[PBE] B1 RbI, at a pressure of 2 GPa: hole effective mass (harmonic mean over directions) = 0.898 m_0
[GFN1-xTB (tight binding)] zinc-blende GaAs [F-43m], +2.4% uniaxial strain along [110], other dimensions held (remark: without LO-TO splitting): highest optical phonon frequency at Γ = 208 1/cm [experiment: unstrained GaAs (F-43m): highest zone-centre phonon 269.1 cm⁻¹ (polycrystal, 295 K, micro-Raman)]
[PET-OMAD-S (machine-learned potential)] HfNbC2 [P4/mmm], 1 + 1 superlattice: K0 = 254 GPa
[GFN1-xTB (tight binding)] SiC [P3m1]: electron effective mass m* = 0.60 m_0 [experiment: SiC (α, P63mc): electron mass 0.6 m_e (averaged effective mass)]
[PBEsol] D022 NbPd3: Debye temperature ΘD from the average sound velocity = 391.9 K
[PBEsol] iron antimonide (FeSb) [P63/mmc] (remark: not the ground state): density = 8.832 g/cm3, average nearest-neighbor distance ⟨dNN⟩ = 2.534 Å, length of lattice vector a = 3.948 Å, c lattice constant = 4.947 Å, ⟨d⟩ from the Fe site to its 8 NNs = 2.563 Å [experiment: density 8.05 g/cm³ (hexagonal, X-ray diffraction), a = 4.09, c = 5.15 Å (B8)]
[PBEsol] intermetallic NiGa [Pm-3m], at the lattice parameters of RuGa: aggregate shear-wave velocity VS = 1.875 km s⁻¹, Debye temperature ΘD from the average sound velocity = 264.8 K
[PBEsol] zirconium niobium carbide (Zr3NbC4) [Pm-3m]: vL (polycrystal) = 8.514 km s⁻¹, aggregate shear-wave velocity VS = 5.196 km s⁻¹, Debye temperature ΘD from the average sound velocity = 741.0 K
[rSCAN] wurtzite MgTe: calculated band gap Eg = 3.09 eV [experiment: band gap 3.49 eV (β, wurtzite, direct)]
[HSE06@PBE] cubic spinel ZnIn2O4: calculated band gap Eg = 2.86 eV
[PBE] hexagonal VB2: V/N = 7.8 Å3/atom [experiment: volume 7.93 Å³/atom (295 K, diffraction)]
[PBEsol] rhombohedral MoB2: length of lattice vector a = 3.000 Å, c lattice constant = 20.79 Å, density = 7.226 g/cm3, average nearest-neighbor distance ⟨dNN⟩ = 1.929 Å [experiment: a = 3.012, c = 20.94 Å (powder XRD), density 7.12 g/cm³ (rhomb)]
[r2SCAN] cubic BAs [F-43m], +2.4% biaxial strain in the (001) plane, other dimensions held: hole effective mass (harmonic mean over directions) = 0.208 m_0, energy relative to the unstrained structure = 16.05 meV atom⁻¹, average in-plane normal stress (+ tensile, − compressive) = 7.780 GPa
[PET-OMAD-S (machine-learned potential)] YNiSb [F-43m]: K0 = 97 GPa
[PBEsol] niobium phosphide (NbP2) [P6/mmm]: V/N = 14.4 Å3/atom
[revPBE] zinc-blende AlAs [F-43m], at 0.5 GPa: calculated lowest direct band-gap energy E_dir = 2.066 eV [experiment: AlAs (zincblende, F-43m) at ambient pressure: smallest direct gap 3.14 eV (300 K, transmission)]